MgGe2Sn2O5 (Cm) / DFT-PBEsol (remark: doubtful: the cell's symmetry or starting geometry may have kept it from a lower structure) / mean electron mass: 0.47 electron masses
Al4As3P (Amm2, #38) / rSCAN / energy of formation: -0.67 eV per atom
Li2MgSnTe4 (lithium magnesium tin telluride) (I-4, #82) / hybrid DFT (HSE06) / volume: 32.8 Å³ per atom
SC16 AsGa / DFT (r2SCAN) / Vickers hardness (empirical estimate): 7.602 GPa / longitudinal speed of sound in a polycrystal: 4.863 km/s / transverse speed of sound in a polycrystal: 2.973 km/s / elastic Debye temperature: 353.8 K [expt.: AsGa (F-43m): Knoop hardness = 7.5 GPa, longitudinal speed of sound = 5.2 km/s (293 K), transverse speed of sound = 3.35 km/s (300 K), Debye temperature = 344 K (0 K)]
Ti2TaVN2 (P4mm) / DFT (r2SCAN) / lattice constant a: 3.096 Å / lattice constant c: 7.473 Å / density: 8.245 g/cm³ / mean distance to the nearest neighbour: 2.012 Å / shortest distance from Ta to its first shell of neighbours: 2.091 Å / longest distance from Ta to its first shell of neighbours: 2.091 Å
AlB2-type CrB2 (P6/mmm), -0.5% uniaxial strain along [0001] / DFT-PBEsol / mean transverse strain: 0.093 %
C2H12Ga2N2 (P21/c, #14), pressurized to 1.5 GPa / r2SCAN+D3(BJ) / calculated band gap: 5.11 eV
Mg2PbF6 (P-31m) / hybrid DFT (HSE06) / lattice constant a: 5.281 Å / lattice constant c: 5.255 Å / density: 4.838 g/cm³ / mean distance to the nearest neighbour: 2.046 Å
F2MoOTl (Imma, #74), ordered Imma structure / BLYP (remark: doubtful: it includes the strain energy of another functional's geometry) / energy relative to the P4/mmm order: -49.14 meV/atom
Mg3S4Te2Zn3 (P3m1, #156) / BEEF-vdW / volume: 25.2 Å³ per atom
CsRbAu2SSe (Amm2) / DFT-PBEsol / volume: 36.2 Å³ per atom
Ca2Se3 (P-1) / DFT (r2SCAN) / energy of formation: -1.70 eV per atom